Computed values

crystal & symmetry & case & theory & mean atomic volume [Å^3/atom] & measured \\
\hline
Ag1 Co1 Nb1 Rh1 & Pmmm, #47 & - & r2SCAN meta-GGA & 14.4 & - \\
MgO & Fm-3m & - & MACE-MPA-0 (machine-learned potential) & 9.6 & volume = 9.31 Å³/atom (296 K, diffraction) \\
MoCoSi4 & R-3m & at 1.5 GPa & optB88-vdW & 14.3 & - \\
BaCaTi2O6 & Fm-3m & -0.75% biaxial strain in the (111) plane & r2SCAN meta-GGA & 12.0 & - \\
α-quartz GeO$_2$ & - & - & DFT (PBEsol) & 13.6 & volume = 13.53 Å³/atom (diffraction) \\
K2Mg5Sn3 & I4/mmm & - & DFT-LDA & 27.1 & - \\
La4 O9 Y2 & R3, #146 & -1% (0001) biaxial strain & DFT (PBEsol) & 15.0 & - \\
Cd1 Li2 Pb2 Sn1 & R3m, #160 & - & DFT (PBEsol) & 23.4 & - \\
GeBi4Te7 & P-3m1 & -0.75% uniaxial strain along [1-100] & GFN1-xTB (tight binding) & 28.8 & - \\
Ru2CoSn & Fm-3m & - & SevenNet-l3i5 (machine-learned potential) & 14.7 & - \\
Mg1 S1 & P6$_3$mc, #186 & +3% (0001) biaxial strain & DFT (PBEsol) & 23.3 & unstrained Mg1 S1 (Fm-3m): volume = 17.61 Å³/atom (diffraction) \\
CaPbHfTiO6 & Pm & at 6 GPa & DFT (PBEsol) & 12.3 & - \\
Al1 As1 In7 P7 & Pm, #6 & - & r2SCAN meta-GGA & 25.3 & - \\
Pd2 Si1 Te1 Y2 & R3m, #160 & - & DFT-LDA & 21.5 & - \\
Te2 Ti1 & Pa$\bar{3}$, #205 & - & DFT (PBEsol) & 25.6 & Te2 Ti1 (P-3m1): volume = 26.76 Å³/atom (diffraction) \\
Cd1 Hg1 S1 Te1 & R3m, #160 & under an applied pressure of 2 GPa & DFT (PBEsol) & 28.3 & - \\
TaNb2AsO10 & Pm & -2% uniaxial strain along [010] & PET-OMAD-S (machine-learned potential) & 13.2 & - \\
Mo5 W3 & P2/m, #10 & - & EAM (force field) & 15.8 & - \\
In1 La1 N2 & P4/mmm, #123 & under an applied pressure of 3 GPa & PBEsol+D3 & 15.1 & - \\
FeAl4O7 & Cmcm & - & PBE+U & 11.8 & - \\
As2 Hf1 Os2 Ti1 & Amm2, #38 & -0.5% (100) biaxial strain & PET-OMat-S (machine-learned potential) & 16.0 & - \\
Cd1 Li1 & P$\bar{6}$m2, #187 & - & PET-OMat-S (machine-learned potential) & 20.1 & - \\
Ba1 Co1 Hf1 O4 & I4mm, #107 & - & DFT (PBEsol) & 12.9 & - \\
Ge1 Si1 & P$\bar{3}$m1, #164 & +1.6% (11$\bar{2}$0) biaxial strain & BLYP & 24.1 & - \\